Q: What does DFT-HSE06 give for GaZnBr$_3$ [P2$_1$/c]?
A: The calculated direct gap E$_g$^dir is 4.09 eV.

Task: estimate the DFT-r2SCAN result for BeMoO$_4$ (beryllium molybdate) [I$\bar{4}$].
Answer: self-trapping energy E$_{ST}$ of a hole 0.48 eV and hole polaron level depth (ε$_{pol}$ − E$_{VBM}$) 1.06 eV

Q: What does r2SCAN+U give for CrBa$_3$O$_5$(101) surface [I4/mcm] (on: anion)?
A: The E$_{ads}$(H) on an anion is -0.99 eV.

Q: What does DFT-r2SCAN give for the (110) surface of RhIr3Si2 [P-4m2]?
A: The vacuum work function is 4.9 eV.

Q: What does r2SCAN+rVV10 give for the (01-12) surface of HgGeTe [P3m1]?
A: The surface energy is 0.4 J m-2.

Task: estimate the DFT-r2SCAN result for Mo$_6$C$_5$(10$\bar{1}$0) surface [P6$_3$/mmc].
Answer: surface energy 3.2 J m-2

Q: What does DFT-r2SCAN give for Si$_5$O$_4$N$_4$(010) surface [Pmc2$_1$]?
A: The E$_{vac}$ − E$_{VBM}$ is 6.9 eV.

Q: What does r2SCAN+rVV10 give for GaAsO4 [P-421m]?
A: The average volume per atom is 9 Å3/atom.
In the lab, GaAsO4 (P3121) shows a volume of 13.61 Å³/atom (173 K, diffraction).

Q: What does DFT-r2SCAN give for Al$_8$La$_3$C$_8$ [P$\bar{3}$m1]?
A: The ΔH$_f$ is -0.2 eV atom⁻¹.

Task: estimate the HSE06 with spin-orbit coupling where it matters, averaged at 300 K, over all directions result for ordered BeTe$_{0.5}$Se$_{0.5}$ [I$\bar{4}$2d].
Answer: avg. m$_h$* at the HSE06 level 0.55 m_e

Task: estimate the HSEsol result for Sc$_2$Mg$_3$GeS$_4$ [Cm].
Answer: average volume per atom 18 Å3/atom

Q: What does DFT-r2SCAN give for PbZr$_{16}$C$_8$Te$_7$ [P$\bar{6}$m2]?
A: The magnetic moment is 0.0 μ_B/atom.